First-principles data

BaP2TeO8 (C2/m, monoclinic) by DFT-r2SCAN => volume 15.0 Å³/atom
Li2AuI3 (C222, orthorhombic) by DFT-HSE06 => calculated least direct gap 3.81 eV, calculated band gap with spin-orbit coupling 3.30 eV
kesterite Cu2ZnSiS4 (I-4) by DFT-HSE06 => volume 18.3 Å³/atom [observed: Cu2ZnSiS4 (Pmn21): volume 18.26 Å³/atom (296 K, diffraction)]
Li3NbO4 (lithium orthoniobate) (I-42m, tetragonal) by DFT-r2SCAN => electronic permittivity 3.05, lowest optical vibration at Γ 256 cm⁻¹, highest vibration at Γ, with the longitudinal shift 841 cm⁻¹
Ta2O3F4 (P4/m) by DFT-HSE06 => volume 16.9 Å³/atom
Bi2Te (P-3m1, trigonal) by r2SCAN+D4 => magnetic moment 0.00 μB/atom
Ba2Ag3Ge5 (P-4m2, tetragonal) by a learned potential, at 300 K with vibrations, on a structure that the potential relaxed and DFT didn't => volume at 300 K with vibrations by a learned potential 22.87 Å³ per atom
SrAl2P2 (P63/mmc, hexagonal) by r2SCAN+rVV10 => formation energy -0.86 eV/atom
SnSbSF3 (P1, triclinic), gap: HSE06, wavelength: 589, thickness: 500 by r2SCAN with spin-orbit coupling, by independent particles and with the shift to HSE06's gap, at long wavelengths => long-wave refractive index by independent particles with spin-orbit coupling 2.07, long-wave birefringence by independent particles with spin-orbit coupling 0.184
Cs2NaGaAs2 (Ibam, orthorhombic) by vdW-DF3-opt2 => density 4.56 g/cm³
Cd3In2Te5Cl2 (Pmma) by r2SCAN+rVV10 => formation energy -0.68 eV/atom
Li3AuS2 (Ibam), gap: HSE06, wavelength: 589, thickness: 500 by r2SCAN+rVV10 with independent particles and HSE06's gap, at 589 nm => refractive index at 589 nm, if that lies below the direct gap 2.45, birefringence at 589 nm, if that lies below the direct gap 0.058